Calculated properties

With HSE, we obtain for stannite copper cadmium tin selenide [No. 121] (-0.8% biaxial strain in the (001) plane) a calculated smallest direct gap of 0.610 eV. When unstrained Cu2CdSnSe4 (tetragonal, I-42m) is measured, the band gap is 0.96 eV. Calculations on silicon with GW (G₀W₀@PBE) yield a calculated smallest direct gap of 3.206 eV. Experimentally, Si (Fd-3m) has a smallest direct gap of 3.29 eV (at 300 K, by electroreflectance, on a single crystal). With GW (G₀W₀@PBE), we obtain for 2H-silicon carbide [No. 186] (-2% biaxial strain in the (11-20) plane) a calculated smallest direct gap of 4.771 eV. Measurements on unstrained SiC (3C, F-43m) find a smallest direct gap of 6.0 eV (298 K). With BLYP, we obtain for GaAlN2 [No. 8] (-1.2% biaxial strain in the (001) plane) a calculated smallest direct gap of 3.014 eV. With r²SCAN, we obtain for Mg4As2O9 [No. 147] (at 8 GPa) a calculated smallest direct gap of 2.248 eV. Calculations on GeBi4Te7 [No. 164] (+6.75% shear strain between [1-100] and [0001]) with PBE0 (remark: doubtful: the step to a band edge, which was taken from another method's bands, may not hold here) yield a calculated smallest direct gap of 1.195 eV. In the lab, unstrained GeBi4Te7 (layered, alternating Bi2Te3 quintuple and GeBi2Te4 septuple layers, PbBi4Te7 type, P-3m1) shows a band gap of 0.17 eV (single crystal, 23 K, ARPES). With WC, we obtain for CuInW2O8 [P2] a calculated smallest direct gap of 0.703 eV. Calculations on barium magnesium niobate [No. 164] with PBE0@PBE yield a calculated smallest direct gap of 5.599 eV. With GGA-PBEsol, we obtain for NiAs-type manganese selenide (+2% biaxial strain in the (0001) plane) a calculated smallest direct gap of 0.458 eV. Experimentally, MnSe (F-43m) has a band gap of 3.4 eV (film). Calculations on AlB3N4 [No. 44] with HSE06@PBE yield a calculated smallest direct gap of 4.593 eV. Calculations on anatase-type zirconia (+1% biaxial strain in the (001) plane) with LDA (VWN)+SOC yield a calculated smallest direct gap of 3.947 eV. Measurements on unstrained ZrO2 (monoclinic, P21/c) find a smallest direct gap of 5.3 eV (electron energy loss spectroscopy). With HSE, we obtain for KLaHfO4 [No. 129] a calculated smallest direct gap of 5.124 eV.